Q: What does GGA-PBEsol give for Y2IrAgC [P4/mmm]?
A: The mean atomic volume is 18.8 Å³ per atom.

Q: What does PET-OMAD-S (machine-learned potential) give for BaCuSi2 [R-3m]?
A: The mean atomic volume is 20.8 Å³ per atom.

Task: estimate the N12 result for ordered ZnS0.75Te0.25 [Cm].
Answer: mean atomic volume 21.3 Å³ per atom

Q: What does r²SCAN give for Nb2V2CN3 [P3m1]?
A: The mean atomic volume is 9.9 Å³ per atom.

Q: What does GGA-PBEsol give for Be2CdS2Se [Cmc21]?
A: The mean atomic volume is 17.8 Å³ per atom.

Q: What does GGA-PBEsol give for Sr2SnO2SeS [Cm]?
A: The mean atomic volume is 20.3 Å³ per atom.

Task: estimate the GGA-PBEsol result for Hf4TaW3Si4 [I-42m].
Answer: mean atomic volume 16.7 Å³ per atom

Task: estimate the r²SCAN result for IrCuAl6 [P4/mmm].
Answer: mean atomic volume 14.4 Å³ per atom

Task: estimate the HSE result for LaBiO2Te [I4mm].
Answer: mean atomic volume 21.1 Å³ per atom

Task: estimate the SCAN+rVV10 result for BeS [P-3m1].
Answer: mean atomic volume 15.7 Å³ per atom

Q: What does EAM (force field) give for W [Ibam] (remark: doubtful: it relaxed to a cell whose proportions differ from the given one's by over 8%)?
A: The mean atomic volume is 17.1 Å³ per atom.
Measurements on W (Im-3m) find a volume of 15.85 Å³/atom (diffraction).

Q: What does r2SCAN+SOC give for Sr4BaZn [P4/mmm]?
A: The mean atomic volume is 48.1 Å³ per atom.

Task: estimate the r²SCAN result for CdBeSSe [P3m1].
Answer: mean atomic volume 21.1 Å³ per atom

Q: What does PET-MAD-S 1.6 (machine-learned potential) give for ordered Al0.25Ga0.75N [P-43m]?
A: The mean atomic volume is 11.1 Å³ per atom.

Task: estimate the HISS result for ordered Ga0.5Sc0.5N [C2/m].
Answer: mean atomic volume 10.3 Å³ per atom

Q: What does HSE give for Ga2Al3As3Sb2 [Imm2] (under biaxial strain of +1.5% in the (001) plane)?
A: The mean atomic volume is 25.8 Å³ per atom.